Calculated properties

formula, space group, system, method, remark, theoretical band gap [eV], expt.
hcp chromium, -, -, HSE06, -, 0.0, "Cr (Im-3m): band gap = 0 eV (a metal, no gap)"
orthorhombic Mg2Be3Se4Te, "Imm2, no. 44", -, AK13, -, 3.0, -
tetragonal ZrCoNi6, "P4/mmm, no. 123", -, HSE06, -, 0.0, -
monoclinic KCuGaF6, "C2, no. 5", -, r2SCAN, -, 1.2, -
orthorhombic Mg2HgSSe2, "Cmc2_1, no. 36", -, r2SCAN50, -, 5.0, -
NbAs2, C2/m, -3% biaxial strain in the (100) plane, WC, -, 0.0, "unstrained NbAs2 (C2/m): band gap = 0 eV (a metal, no gap)"
trigonal NbW2MoS8, "P3m1, no. 156", under uniaxial strain of +2.4% in the [1-100] direction, HSE12, -, 0.0, -
monoclinic C10H10Br2O2, "Cc, no. 9", at 2 GPa, MVS, -, 1.8, -
Fe2TeSeS2, Pm, +3% biaxial strain in the (100) plane, HLE17, -, 0.2, -
hexagonal LiYbCd, "P-6m2, no. 187", under uniaxial strain of -4.5% in the [11-20] direction, HSE06, 4f levels left out, 0.0, -
S, P3221, at 1 GPa, HSE06+D3, -, 3.2, "S (native sulfur, Fddd) at ambient pressure: band gap = 2.6 eV (approximate)"
scheelite-type BaWO4, I41/a, -, TPSSh, -, 5.8, -
rhombohedral Na2OsCl6, "R-3, no. 148", ε_biax = -0.5% in the (0001) plane, r2SCAN+rVV10, doubtful, 0.2, -
tetragonal LiAgCrO4, "I-4, no. 82", -, HSE06, -, 2.8, -
monoclinic MgZnO2, "C2/m, no. 12", ε_biax = +1.5% in the (001) plane, HSE06, -, 3.7, "MgZnO2 (alloy, P63mc): band gap = 4.5 eV (film)"
BaCa2Sn, Cmcm, +0.8% biaxial strain in the (001) plane, HSE06, -, 0.0, -
rhombohedral Sb2Se2Te, "R3m, no. 160", +1.5% [11-20]/[1-100] shear strain, B1WC, -, 0.8, -
A15 Ta3Sb, -, -, WC, -, 0.0, "band gap = 0 eV (a metal, no gap)"
rhombohedral ScCr2AlO6, "R3, no. 146", under uniaxial strain of +1.6% in the [0001] direction, HSE06, -, 4.4, -
C12H8O4S4, C2221, -2.4% biaxial strain in the (001) plane, HSE06+D3(BJ), -, 2.4, -
hexagonal Sr2FeCuP2, "P-6m2, no. 187", -, r2SCAN, not the ground state, 0.0, -
LaTaN2O, Fmmm, -1.5% uniaxial strain along [100], HSE03, -, 1.5, "unstrained LaTaN2O (alloy, C2/m): band gap = 1.9 eV (optical measurement)"
monoclinic Na2FeGeS4, "C2, no. 5", all spins aligned parallel, LDA+U, -, 1.6, -
trigonal W2RuCo2Si4, "P3m1, no. 156", -, HSE06, -, 0.5, -
tetragonal CsCuC2, "P4/mmm, no. 123", with the lattice vectors of RbCuC2, r2SCAN, -, 1.6, -
cubic ZrRuFeSn, "F-43m, no. 216", -, sX-LDA, -, 1.7, -
B20 ruthenium monosilicide, -, ε_biax = -0.75% in the (111) plane, r2SCAN, -, 0.3, unstrained RuSi (P213): band gap = 0.26 eV (electrical transport)
tetragonal KCo2Se2, "I4/mmm, no. 139", -, HSE06, -, 0.0, -
trigonal GaB5P6, "P3m1, no. 156", ε_biax = +1.5% in the (10-10) plane, HSE06, -, 0.0, -
cubic HfIr7, "Fm-3m, no. 225", -, LDA, -, 0.0, -
KLaTi2O6, Amm2, started as Amm2, B3LYP, -, 3.7, -
monoclinic CH7P7Se4, "Pc, no. 7", -, HSE06+D3(BJ), -, 1.5, -